BaBi2Ta2O9 (I4/mmm)
functional: SCAN
volume: 14 Å³/atom
lab value: volume 14.09 Å³/atom (diffraction)

HgIn4As4S (R3m)
functional: r2SCAN
volume: 28 Å³/atom

Hf5Mn4Cu (P4/mmm)
functional: r2SCAN
remark: doubtful
volume: 18 Å³/atom

Sr2RuZrO6 (P4/mmm)
functional: SevenNet-l3i5 (machine-learned potential)
volume: 14 Å³/atom

Bi2CN2O2 (P-3m1), -2.4% biaxial strain in the (10-10) plane
functional: HSE06
volume: 15 Å³/atom

Ti2CSn MAX phase (P63/mmc)
functional: PBEsol
volume: 15 Å³/atom

CuRuSi2 (P4/mmm)
functional: r2SCAN
volume: 13 Å³/atom

Sn4S6SeTe (R3m)
functional: r2SCAN
volume: 25 Å³/atom

beta-MoGe2 (I4/mmm)
functional: LDA
volume: 15 Å³/atom
lab value: MoGe2 (Pnma): volume 15.65 Å³/atom (diffraction)

MoCl3 (Pm-3m), at 0.5 GPa
functional: r2SCAN
volume: 27 Å³/atom
lab value: MoCl3 (C2/c) at ambient pressure: volume 22.32 Å³/atom (diffraction)

MnFeCo4Ga2 (R3m), +3.6% biaxial strain in the (11-20) plane
functional: PBEsol
volume: 12 Å³/atom

MoNiAg2Al6 (Amm2), -2% uniaxial strain along [100]
functional: EAM (force field)
remark: doubtful: it relaxed to a cell whose proportions differ from the given one's by over 8%
volume: 17 Å³/atom